{"formula": "ScNbO₄ (scandium niobate)", "sg": "Cmmm, orthorhombic", "case": "+1.5% uniaxial strain along [010]", "xc": "GGA-PBE", "lattice parameter a [Å]": 6.705, "lattice constant b [Å]": 7.023, "unit-cell edge length c [Å]": 3.123, "crystal density [g/cc]": 4.559, "mean nearest-neighbour distance [Å]": 2.010, "shortest O–neighbor distance in the first coordination shell [Å]": 1.971}
{"formula": "NiCuAl2", "sg": "Imm2", "case": "+1% uniaxial strain along [001]", "xc": "GGA-PBEsol", "lattice parameter a [Å]": 2.738, "lattice constant b [Å]": 7.756, "unit-cell edge length c [Å]": 4.783, "crystal density [g/cc]": 5.761, "mean nearest-neighbour distance [Å]": 2.479, "shortest Ni–neighbor distance in the first coordination shell [Å]": 2.474}
{"formula": "ordered Ge₀.₂₅Si₀.₇₅O₂", "sg": "C2, monoclinic", "case": "+1.2% uniaxial strain along [010]", "xc": "GGA-PBEsol", "lattice parameter a [Å]": 7.110, "lattice constant b [Å]": 7.196, "unit-cell edge length c [Å]": 7.016, "crystal density [g/cc]": 2.636, "mean nearest-neighbour distance [Å]": 1.633, "shortest O–neighbor distance in the first coordination shell [Å]": 1.619}
{"formula": "Zn₂HfSiO₆", "sg": "R3, rhombohedral", "xc": "GGA-PBEsol", "lattice parameter a [Å]": 5.053, "unit-cell edge length c [Å]": 13.46, "crystal density [g/cc]": 7.254, "mean nearest-neighbour distance [Å]": 1.862}
{"formula": "MnAlF₅ (manganese aluminum fluoride)", "sg": "Cmcm, orthorhombic", "xc": "PBE+U", "lattice parameter a [Å]": 3.633, "lattice constant b [Å]": 10.03, "unit-cell edge length c [Å]": 9.694, "experiment": "a = 3.584, b = 9.854, c = 9.537 Å (diffraction, on the paper's own axes)"}
{"formula": "Na2Ni2Zn4O7", "sg": "P42/mnm", "xc": "PBE+U", "lattice parameter a [Å]": 10.80, "unit-cell edge length c [Å]": 3.264}
{"formula": "ZrSi₃O₈", "sg": "P-4m2, tetragonal", "case": "at 12 GPa", "xc": "GGA-PBE", "lattice parameter a [Å]": 3.566, "unit-cell edge length c [Å]": 9.157, "crystal density [g/cc]": 4.328, "mean nearest-neighbour distance [Å]": 1.772}
{"formula": "Sn₃S₄Se₂", "sg": "P-3m1, trigonal", "case": "-1.5% biaxial strain in the (0001) plane", "xc": "PBE+D3(BJ)", "lattice parameter a [Å]": 3.667, "unit-cell edge length c [Å]": 17.81, "crystal density [g/cc]": 5.142, "mean nearest-neighbour distance [Å]": 2.604, "shortest S–neighbor distance in the first coordination shell [Å]": 2.582, "longest S–X distance (X = first-shell neighbor) [Å]": 2.584}
{"formula": "ε-Ag₃Sn", "sg": "Pmmn, orthorhombic", "xc": "GGA-PBEsol", "lattice parameter a [Å]": 4.769, "lattice constant b [Å]": 5.919, "unit-cell edge length c [Å]": 5.146, "crystal density [g/cc]": 10.11, "mean nearest-neighbour distance [Å]": 2.921, "shortest Sn–neighbor distance in the first coordination shell [Å]": 2.935, "experiment": "a = 2.99, c = 4.81 Å (on the paper's own axes), density = 9.93 g/cm³ (Cu3Ti type (oP8))"}
{"formula": "ordered CoGe₀.₂₅Si₀.₇₅", "sg": "P2₁, monoclinic", "case": "+3.6% uniaxial strain along [010]", "xc": "r²SCAN", "lattice parameter a [Å]": 5.242, "lattice constant b [Å]": 6.214, "unit-cell edge length c [Å]": 5.821, "crystal density [g/cc]": 6.877, "mean nearest-neighbour distance [Å]": 2.288, "shortest Co–neighbor distance in the first coordination shell [Å]": 2.275}
{"formula": "Mo-Pb compound MoPb₂", "sg": "P6₂22, hexagonal", "xc": "DFT-LDA", "lattice parameter a [Å]": 5.403, "unit-cell edge length c [Å]": 7.482, "crystal density [g/cc]": 13.44, "mean nearest-neighbour distance [Å]": 2.929}
{"formula": "Sn₃PtSe₈ (tin platinum selenide)", "sg": "P-3m1, trigonal", "case": "+2% biaxial strain in the (0001) plane", "xc": "rev-vdW-DF2", "lattice parameter a [Å]": 3.924, "unit-cell edge length c [Å]": 22.42, "crystal density [g/cc]": 6.570, "mean nearest-neighbour distance [Å]": 2.717, "shortest Se–neighbor distance in the first coordination shell [Å]": 2.572, "longest Se–X distance (X = first-shell neighbor) [Å]": 2.771}
{"formula": "CoAuAl", "sg": "Pm", "case": "at 2.5 GPa", "xc": "GGA-PBE", "lattice parameter a [Å]": 4.837, "lattice constant b [Å]": 5.442, "unit-cell edge length c [Å]": 6.562, "crystal density [g/cc]": 10.95, "mean nearest-neighbour distance [Å]": 2.515, "⟨d⟩ from the Au site to its 13 NNs [Å]": 2.763}
{"formula": "Ga₆As₃PSb₂", "sg": "P1, triclinic", "case": "-1.5% biaxial strain in the (001) plane", "xc": "GGA-PBEsol", "lattice parameter a [Å]": 6.960, "lattice constant b [Å]": 6.960, "unit-cell edge length c [Å]": 7.103, "crystal density [g/cc]": 5.411, "mean nearest-neighbour distance [Å]": 2.424, "shortest As–neighbor distance in the first coordination shell [Å]": 2.419}
{"formula": "ZrWMo2N4", "sg": "P2/m", "case": "at 1.5 GPa", "xc": "r²SCAN", "lattice parameter a [Å]": 4.991, "lattice constant b [Å]": 2.920, "unit-cell edge length c [Å]": 5.769, "crystal density [g/cc]": 10.33, "mean nearest-neighbour distance [Å]": 2.180, "shortest Mo–neighbor distance in the first coordination shell [Å]": 2.189}
{"formula": "CaPbZr₂O₆ (calcium lead zirconium oxide)", "sg": "Pmm2, orthorhombic", "xc": "r²SCAN", "lattice parameter a [Å]": 4.075, "lattice constant b [Å]": 8.199, "unit-cell edge length c [Å]": 4.310, "crystal density [g/cc]": 6.061, "mean nearest-neighbour distance [Å]": 2.114}